We ran HSE06 on Al4NP2As (space group Pmm2) (uniaxially strained by -0.5% along [001]) and found that its theoretical min. direct gap is 1.594 eV.
We ran DD-r2SCANH on AlB2N3 (space group P6_3mc) (at a pressure of 12 GPa) and found that its theoretical min. direct gap is 7.455 eV.
We ran PBEsol+U on stannite Cu2ZnSiTe4 (space group I-42m) (-0.75% uniaxial strain along [110]) and found that its theoretical min. direct gap is 0.449 eV. Experimentally, unstrained Cu2ZnSiTe4 (tetragonal, I-42m) has a band gap of 1.47 eV.
When Pb5SnS5Te (space group P3m1) (ε_biax = -1% in the (11-20) plane) is calculated with M06-SX, the theoretical min. direct gap is 0.789 eV.
When Pb2CdSnTe4 (space group R3m) is calculated with vdW-DF-C09 (remark: doubtful: the gap is so narrow that the bands may be crossed or inverted), the theoretical min. direct gap is 0.559 eV.
We ran optPBE-vdW on 3R-MoS2 (space group R3m) and found that its theoretical min. direct gap is 1.644 eV.
We ran PBE0 on chalcopyrite ZnGeN2 (biaxially strained by +1% in the (001) plane, cell otherwise fixed) and found that its theoretical min. direct gap is 3.523 eV. As measured, ZnGeN2 (Pna21) has a band gap of 3.4 eV (vapor-liquid-solid grown, photoluminescence).
When ordered Zn0.5Cd0.5S0.5Se0.5 (space group Cm) (at a pressure of 0.5 GPa) is calculated with MS-PBEl (remark: doubtful: the cell isn't fully relaxed), the theoretical min. direct gap is 1.437 eV. As measured, Zn0.5Cd0.5S0.5Se0.5 (wurtzite, P63mc) has a band gap of 2.43 eV (film, 300 K, optical transmission).
We ran LDA on WN2 (space group P-6m2) (+2.4% biaxial strain in the (10-10) plane, other dimensions held) and found that its theoretical min. direct gap is 1.177 eV.
We ran HSE06 on ordered Cd0.4Zn0.6S0.4Se0.6 (space group Imm2) (uniaxially strained by -1.5% along [010]) and found that its theoretical min. direct gap is 2.035 eV.
When ordered In0.2Ga0.8P0.2Sb0.8 (space group I-4) is calculated with HSE06, the theoretical min. direct gap is 0.857 eV.
We ran SCAN on GaAl2P3 (space group I-4m2) and found that its theoretical min. direct gap is 2.148 eV.